Simulation summary

crystal	space group	theory	remark	volume [Å³ per atom]	observed
ErZnPb	F-43m	SevenNet-l3i5 (machine-learned potential)	not the ground state	24.4	-
rock-salt AgF	Fm-3m	SevenNet-l3i5 (machine-learned potential)	-	15.9	volume 14.89 Å³/atom (diffraction)